{"compound": "Pb₃SeTe₂", "space_group": "Immm", "system": "ε_biax = +1% in the (001) plane", "method": "r2SCAN meta-GGA", "calculated band gap [eV]": 0.82}
{"compound": "InAl₂As₃", "space_group": "I-4m2", "method": "HSE06 hybrid DFT", "calculated band gap [eV]": 1.88}
{"compound": "Co₃Ni", "space_group": "Pm-3m", "system": "at 1.5 gigapascals", "method": "HSE06 hybrid DFT", "calculated band gap [eV]": 0.00}
{"compound": "TiMo₃S₂Se₆", "space_group": "P3m1", "system": "ε_biax = -4.5% in the (0001) plane", "method": "sX-LDA", "calculated band gap [eV]": 0.00}
{"compound": "P₂O₃", "space_group": "Fdd2", "method": "HSE06 hybrid DFT", "calculated band gap [eV]": 5.40}
{"compound": "CsVS₃", "space_group": "C222₁", "method": "r2SCAN+SOC", "calculated band gap [eV]": 0.00}
{"compound": "LiCdCl3", "space_group": "Pm-3m", "method": "HSE06 hybrid DFT", "calculated band gap [eV]": 3.32}
{"compound": "BaSrTiSe4", "space_group": "P21/m", "method": "HSE06 hybrid DFT", "calculated band gap [eV]": 2.65}
{"compound": "CsKPH", "space_group": "P3m1", "method": "HSE06 hybrid DFT", "calculated band gap [eV]": 1.69}
{"compound": "CsMgH₃", "space_group": "R-3m", "method": "DD-RSH-CAM", "calculated band gap [eV]": 4.84}
{"compound": "Ba₂CaWO₆", "space_group": "C2/m", "system": "+2% axial strain in the [001] direction", "method": "HSE06 hybrid DFT", "calculated band gap [eV]": 4.33, "measured": "unstrained Ba2CaWO6 (I4/m): band gap 3.6 eV (powder, diffuse reflectance)"}
{"compound": "Al₄NP₂As", "space_group": "Pmm2", "method": "HISS+SOC", "calculated band gap [eV]": 1.87}
{"compound": "HgTe", "space_group": "P3221", "method": "r2SCAN+D4", "calculated band gap [eV]": 0.78, "measured": "HgTe (F-43m): band gap 0 eV (a semimetal, at an unstated temperature)"}
{"compound": "BaPdS₂O₆", "space_group": "C2/c", "system": "lattice fixed to that of BaPdSe₂O₆", "method": "HSE06 hybrid DFT", "calculated band gap [eV]": 2.81}
{"compound": "Sr2Au3Ge", "space_group": "R-3m", "method": "WC", "calculated band gap [eV]": 0.00}
{"compound": "Au2Ga2GeO6", "space_group": "C2/m", "system": "at 9 GPa", "method": "HSE06 hybrid DFT", "calculated band gap [eV]": 1.52}